Computed values

Task: estimate the r²SCAN+rVV10 result for AlBMn [Cmmm].
Answer: volume 10.8 Å³/atom

Q: What does r²SCAN+D3(BJ) give for As<sub>2</sub>CuGaSe<sub>6</sub> [P-31c]?
A: The volume is 23.3 Å³/atom.

Q: What does PET-OMat-S (machine-learned potential) give for IrMn<sub>4</sub>Ni<sub>2</sub>Pd [Cmmm] (under 10 GPa pressure)?
A: The volume is 11.4 Å³/atom.

Task: estimate the DFT (PBEsol) result for Zn6TeS5 [P31m].
Answer: volume 20.5 Å³/atom

Task: estimate the rVV10 result for C2As2Te3 [Pnma].
Answer: volume 30.2 Å³/atom

Q: What does r²SCAN-L give for InNi<sub>3</sub>Sn<sub>2</sub> [P6/mmm]?
A: The volume is 17.3 Å³/atom.

Task: estimate the DFT (r2SCAN) result for Al<sub>8</sub>Fe<sub>9</sub>In<sub>4</sub> [P1] ((100)-plane biaxial strain: +0.75%).
Answer: volume 15.0 Å³/atom

Task: estimate the vdW-DF2 result for VSn2TaTe7Se [Pm] (at 4 GPa).
Answer: volume 30.5 Å³/atom

Q: What does DFT (PBEsol) give for Cu<sub>3</sub>NO<sub>3</sub>Se [R3c]?
A: The volume is 12.7 Å³/atom.

Task: estimate the rev-vdW-DF2 result for PbS [I4/mmm].
Answer: volume 26.5 Å³/atom
Experimentally, PbS (Fm-3m) has a volume of 25.86 Å³/atom (120 K, diffraction).

Q: What does DFT (r2SCAN) give for OSc<sub>4</sub> [Cmce]?
A: The volume is 19.5 Å³/atom.

Q: What does HSEsol+SOC give for CCo<sub>3</sub>Ga [Pm-3m]?
A: The volume is 9.7 Å³/atom.

Q: What does PET-OMAD-S (machine-learned potential) give for AgAl<sub>6</sub>CoRu<sub>2</sub> [Amm2]?
A: The volume is 13.7 Å³/atom.

Task: estimate the DFT (PBEsol) result for AsSSc<sub>3</sub>Se [Imm2] ((001)-plane biaxial strain: -0.5%).
Answer: volume 18.7 Å³/atom

Q: What does DFT (r2SCAN) give for RaSrSTe [R3m]?
A: The volume is 36.9 Å³/atom.

Task: estimate the hybrid DFT (HSE06) result for Lu3CuGeS7 [P63] (at 5 GPa).
Answer: volume 18.4 Å³/atom

Q: What does MACE-MPA-0 (machine-learned potential) give for Ag<sub>2</sub>NiY<sub>3</sub> [P4/mmm]?
A: The volume is 22.8 Å³/atom.

Q: What does hybrid DFT (HSE06) give for BaH<sub>5</sub>RhSr [Imm2] (ε_[100] = +2.4%, uniaxial)?
A: The volume is 15.1 Å³/atom.

Q: What does WC give for BeSeTeZn [R3m]?
A: The volume is 22.2 Å³/atom.

Q: What does r²SCAN+D3(BJ) give for Au<sub>2</sub>F<sub>8</sub>Sn [P-1]?
A: The volume is 14.4 Å³/atom.

Task: estimate the DFT (PBEsol) result for PbSe<sub>2</sub>Sn<sub>2</sub>Te [Cmc2<sub>1</sub>].
Answer: volume 29.5 Å³/atom

Q: What does DFT (r2SCAN) give for LaPbZr<sub>2</sub> [Cmcm]?
A: The volume is 28.7 Å³/atom.

Task: estimate the DFT (r2SCAN) result for CoGeMo [Pnma].
Answer: volume 13.2 Å³/atom

Task: estimate the HSE06+D3 result for CO2 [P42/mnm] (at 0.5 GPa) (remark: doubtful: two programs disagree under rVV10).
Answer: volume 14.3 Å³/atom
In the lab, CO2 (Pa-3) at ambient pressure shows a volume of 14.82 Å³/atom (150 K, diffraction).